Computed values

GFN1-xTB (tight binding) run on W2NbTaSe8 (Pmm2, orthorhombic) (remark: without LO-TO splitting) finished: highest-frequency Γ mode without LO–TO splitting = 298 1/cm
GGA-PBEsol run on Ba2LaTaO6 (Fm-3m) finished: average volume per atom = 16.2 Å³/atom
MACE-MPA-0 (machine-learned potential) run on B2AsSb (P-4m2) finished: average volume per atom = 16.0 Å³/atom
RPBE run on GeTi2O6 (C2) finished: harmonic mean of the directional hole effective masses = 2.671 m_0
HSE run on bismuth scandium oxide (R3c, rhombohedral) finished: theoretical bandgap energy = 4.21 eV
GGA-PBE run on WNbCN (Pmm2, orthorhombic), +2.25% shear, axes [010] and [001] finished: density of states N(E) averaged over approximately E_F ± 0.2 eV = 0.116 states/eV per atom, strain energy = 3.640 meV per atom, shear stress = 4.697 GPa
r²SCAN run on rutile-type manganous fluoride finished: average volume per atom = 13.0 Å³/atom; vs measured: volume 13.10 Å³/atom (diffraction)
optB88-vdW run on Ge2BiSbTe5 (R3m, rhombohedral), at 3 GPa finished: theoretical bandgap energy = 0.20 eV
GGA-PBE run on AlBAs2, sheet finished: electron affinity χ = 3.64 eV
GGA-PBE run on ordered In0.5Ga1.5O3 (Cm, monoclinic), +1.5% isotropic strain within the (010) plane finished: unit-cell edge length a = 13.00 Å, lattice constant b = 3.150 Å, cell length c = 6.100 Å, mass density = 5.728 g cm⁻³, average nearest-neighbor distance = 1.919 Å, shortest Ga nearest-neighbour distance = 1.855 Å
DFT-LDA run on NiInSn (Cm) finished: mean distance between the nickel site and the 8 closest atoms = 2.633 Å
GGA-PBE run on SnSi3CGe3 (Cm, monoclinic), uniaxial strain ε = +1.2% along [001] finished: strain energy = 1.327 meV per atom, σ_uniaxial (tensile > 0) = 1.761 GPa